First-principles data

When the (101) surface of Hf4CoAg (P4/mmm) (9.1 Å film) is calculated with hybrid DFT (HSE06), the calculated band gap is 0.0 eV.

When a film with its surfaces parallel to the (001) planes of NaSbS2 (thickness ~11 Å, Tl replacing the outermost Na atoms) is calculated with HSEsol, the calculated band gap is 0.6 eV.

When Nb4TiTa4 (Fmmm) is calculated with DFT (r2SCAN), the calculated band gap is 0.0 eV.

We ran SG4 on the (11-20) surface of LaHfAu2Ga2 (P-6m2) (6.7 Å film) and found that its calculated band gap is 0.0 eV.

We ran HSE06+D3 on NbOBr2 (C2) and found that its calculated band gap is 1.9 eV.

We ran DFT (LDA) on BiY4Te3 (Cmmm) and found that its calculated band gap is 0.0 eV.

We ran hybrid DFT (HSE06) on the Nb2LiNaSe4 (10-10) surface (P-3m1) (film thickness 9.1 Å) and found that its calculated band gap is 0.0 eV.

When V2BiYO8 (I-4m2) is calculated with DFT (r2SCAN), the calculated band gap is 3.1 eV. When Bi0.5Y0.5VO4 (alloy, I41/amd) is measured, the band gap is 2.7 eV (diffuse reflectance onset).

When Sn4TeSe3 (Pm-3m) is calculated with mBEEF, the calculated band gap is 0.0 eV.

We ran hybrid DFT (HSE06) on AuBa3 (Cmcm) and found that its calculated band gap is 0.0 eV.

We ran hybrid DFT (HSE06) on Rh10CrV (Cm) and found that its calculated band gap is 0.0 eV.

When a film with its surfaces parallel to the (001) planes of Pt3V (thickness ≈ 9 Å, indexed as {0001} in the underlying hexagonal cell, Rh substituted for the outermost Pt) is calculated with DFT-PBEsol, the calculated band gap is 0.0 eV.